Computed values

crystal	space group	case	experiment	theory	remark	result
HfWCN	P3m1	-	-	PW91	-	density of states within about 0.2 eV of the Fermi level 0.362 states/eV per atom; mean Fermi velocity 3.673 10⁵ m/s
PbSbAsO6	P312	+1.2% biaxial strain in the (0001) plane	-	r2SCAN	-	computed smallest direct gap 2.610 eV
VO2	P42/mnm	on the lattice of SnO2	-	LDA	-	density of states within about 0.2 eV of the Fermi level 1.061 states/eV per atom; spin polarisation near the Fermi level 99.97 %; elastic constant C11 79.31 GPa; elastic constant C12 -34.91 GPa; elastic constant C13 66.42 GPa; elastic constant C33 176.0 GPa
VW2CN2	Cm	+3% biaxial strain parallel to (010)	-	r2SCAN	-	density of states within about 0.2 eV of the Fermi level 0.358 states/eV per atom
CoAl	P3m1	-	-	PBEsol	-	density of states within about 0.2 eV of the Fermi level 0.897 states/eV per atom; mean Fermi velocity 2.430 10⁵ m/s; spin polarisation near the Fermi level -42.53 %; largest spin moment on one atom 1.215 μB; Drude plasma energy (mean over directions) 4.680 eV; Drude plasma energy (in the basal plane) 4.538 eV
Li2FCl	P4/mmm	-	-	PET-MAD-S 1.6 (machine-learned potential)	-	volume 13 Å³/atom
In3GaN3As	P3m1	-	-	PET-OMAD-S (machine-learned potential)	-	volume 17 Å³/atom
Hf5NbC6	C2/m	-1.2% biaxial strain parallel to (001)	-	r2SCAN	-	density of states within about 0.4 eV of the Fermi level 0.164 states/eV per atom; energy relative to the unstrained cell 6.849 meV/atom; mean in-plane stress, positive in tension -7.503 GPa
Sr2HfMnO6	P4/mmm	relaxed from P4/mmm	-	AM05	not the ground state; doubtful	density of states within about 0.2 eV of the Fermi level 0.198 states/eV per atom; spin polarisation near the Fermi level 95.53 %
Bi2Te3	R-3m	-	shear modulus 18 GPa (polycrystal, 300 K, resonant ultrasound), Young's modulus 32.4 GPa (single crystal, bulk, nanoindentation), C11 68.5 GPa (280 K, ultrasound), C12 21.8 GPa (280 K, ultrasound), C13 27.04 GPa (single crystal, 300 K, sound velocity)	PBE+D3(BJ)	-	shear modulus (Hill average) 23.55 GPa; Young's modulus (Hill average) 58.65 GPa; elastic constant C11 75.11 GPa; elastic constant C12 18.23 GPa; elastic constant C13 27.64 GPa
Zr4Al2CN	P-31m	-	-	PET-OMat-S (machine-learned potential)	-	shear modulus (Hill average) 84.56 GPa; Young's modulus (Hill average) 206.8 GPa; highest zone-centre vibration of the computed cell 580.0 cm⁻¹; energy relative to the P-3m1 order -17.10 meV/atom
rock salt InN	-	-	-	PBE	doubtful	density of states within about 0.4 eV of the Fermi level 0.039 states/eV per atom
NiPS3	C2/m	-0.5% biaxial strain in the (001) plane	-	rev-vdW-DF2	-	net moment 0.0 μB/atom
CeRuPO	P4/nmm	P = 5 GPa	CeRuPO (tetragonal ZrCuSiAs type, P4/nmm) at ambient pressure: a = 4.027 Å (powder XRD)	PBEsol	-	lattice constant a 3.946 Å; lattice constant c 7.708 Å; density 7.973 g/cm³; mean distance to the nearest neighbour 2.302 Å; shortest distance from P to its first shell of neighbours 2.301 Å; longest distance from P to its first shell of neighbours 2.301 Å
Pb2HfTiO6	Amm2	-	-	PBEsol	without LO-TO splitting	top optical phonon 792 cm-1
FeCoPdNi	Pmmm	-	-	PET-OMat-S (machine-learned potential)	-	shear modulus (Hill average) 83.10 GPa; Young's modulus (Hill average) 215.9 GPa; Poisson's ratio (Hill average) 0.299; longitudinal speed of sound in a polycrystal 5.540 km/s; transverse speed of sound in a polycrystal 2.966 km/s; elastic Debye temperature 427.2 K
hexagonal close-packed Ti	-	-	-	PBE	doubtful: it includes the strain energy of another functional's geometry	energy relative to the bcc structure -111.4 meV/atom
ordered WSe0.5Te1.5	-	2D sheet, in-plane uniaxial ε = +3%, ⊥ shortest lattice translation	-	r2SCAN	-	energy relative to the unstrained cell 8.990 meV/atom; uniaxial stress, positive in tension 2.684 N/m
ordered Sn0.25Si0.25Ge0.5	P-4m2	uniaxial [100] strain of -1%	-	rSCAN	-	volume 25 Å³/atom
fluorite-type CoSi2	Fm-3m	-	volume 12.87 Å³/atom (diffraction)	PBE	-	volume 13 Å³/atom
BiAlO3	C2/m	-	-	SevenNet-0 (machine-learned potential)	-	energy of formation -2.0 eV/atom
Y2SiGeO7	Cm	uniaxial [010] strain of -2%	-	GLLB-SC	-	computed band gap 8.0 eV
GeBiSb3S7	P3m1	-	-	r2SCAN+rVV10	-	hole mass (harmonic mean over directions) 0.383 m_e
KMgSb	P4/nmm	-3% biaxial strain in the (001) plane	-	rSCAN	-	computed band gap 1.8 eV